Simulation summary

compound, space group, case, measured, theory, cell volume per atom [Å^3/atom]
Ir4ZnB3, Pmmm, -, volume = 11.44 Å³/atom (diffraction), r2SCAN meta-GGA, 11
Ag7Zn16AuB8O32, I-42m, no spin, -, r2SCANh, 10
TiSnO4, Pmn21, -, -, r2SCAN meta-GGA, 11
NaErP2S6, P-1, -, -, r2SCAN meta-GGA, 22
In7RhAs8S32, I-4, -, -, r2SCAN+rVV10, 25
L11 PdAg, R-3m, -, -, r2SCAN meta-GGA, 16
Cs2MnF4 (cesium tetrafluoromanganate(II)), I4/mmm, -, -, r2SCAN+U, 20
Ta2CrB2, P4/mbm, -, -, r2SCAN meta-GGA, 11
Sr4NiZn3, Pmm2, -, -, r2SCAN+rVV10, 29
gamma titanium aluminide, -, nonmagnetic calculation, -, r2SCAN+rVV10, 16
LiBiSiO4, Pna2_1, -, -, r2SCAN meta-GGA, 13
LaGaSe2, Cmcm, -, -, HSE06+D3, 26
Rb2Ca2O3, P21/c, -, -, HSE06 hybrid DFT, 21
Mn5As4, Cmc2_1, -, -, r2SCAN meta-GGA, 17
Nb3WSe8, Cm, -, -, r2SCAN+rVV10, 22
yellow-phase rubidium lead triiodide, -, -, -, r2SCAN+rVV10, 42
Hf4Co2In3Ga2, C2/m, -, -, r2SCAN meta-GGA, 19
Ba4Pd3Cu, Pmm2, -, -, r2SCAN+rVV10, 30
PrIr2Sb2, P4/nmm, -, -, r2SCAN meta-GGA, 22
NaBa16Ag7Sc8O32, I4/mmm, -, -, r2SCAN meta-GGA, 18
Sr2CrMoO6, I4/m, -, -, r2SCAN meta-GGA, 12
Nb2MoO6, P-31m, -, -, r2SCAN+rVV10, 12
CdIn2SiAs4, I-42m, -, -, r2SCAN+rVV10, 26
ZrAsTe, Immm, -, -, HSE06 hybrid DFT, 24
Bi2CdO4, I41/amd, -, "volume = 17.49 Å³/atom (293 K, diffraction)", r2SCAN meta-GGA, 18
Rb4BiSc(IO3)10, C2, -, -, r2SCAN meta-GGA, 17
K2ZnSe2, Ibam, -, -, r2SCAN meta-GGA, 29
BaCa26O27, Fm-3m, -, -, r2SCAN0, 14
AgSbSe3, Pnma, -, -, r2SCANh, 27
Rb2Ti2O5 (rubidium dititanate), C2/m, -, -, HSE06 hybrid DFT, 17
Ag2MgSnSe4, I-42m, -, -, r2SCAN meta-GGA, 27
Ba8HfW16O51(TeO3)7, Cm, -, -, r2SCAN meta-GGA, 15